Computed values

Task: estimate the HSE06+D3 result for C4H5BrN2O (P-1) (-2% biaxial strain in the (001) plane).
Answer: d_max from C to its first coordination shell 1.471 Å

Task: estimate the MACE-MPA-0 (machine-learned potential) result for BaCaSn2O6 (P4/mmm).
Answer: ΔE_f -2.3 eV/atom

Task: estimate the DFT (r2SCAN) result for triclinic C3H6N10Se3 (No. 1) (at 2 GPa).
Answer: computed smallest valence-to-conduction band gap at the same k-point 0.516 eV

Q: What does N12-SX give for a two-dimensional crystal of PbFI?
A: The electron affinity χ is 3.7 eV.

Q: What does HSE06+D3 give for C14H8Se2 (P21/c) (at 1.5 GPa)?
A: The volume is 11 Å³/atom.
Experimentally, C14H8Se2 (P21/c) at ambient pressure has a volume of 12.07 Å³/atom (298 K, diffraction).

Q: What does HSE12s give for orthorhombic Nb11Mo (No. 71)?
A: The DOS within ~0.4 eV of E_F is 1.052 states/eV per atom.

Task: estimate the r2SCAN+D3(BJ) result for triclinic C2H4FNS (No. 2) (remark: doubtful: two programs disagree under rev-vdW-DF2).
Answer: volume 11 Å³/atom

Q: What does DD-RSH-CAM give for Y3Ga3In2N8 (P2/m)?
A: The computed smallest valence-to-conduction band gap at the same k-point is 2.342 eV.